Benchmark for C8O4Se2 (Pnnm)

Volume: calculated: r2SCAN+rVV10 14.51 Å³/atom; r2SCAN+D4 14.84 Å³/atom; rVV10 14.74 Å³/atom; r2SCAN+D3(BJ) 14.82 Å³/atom | experiment: 15.39 Å³/atom (diffraction)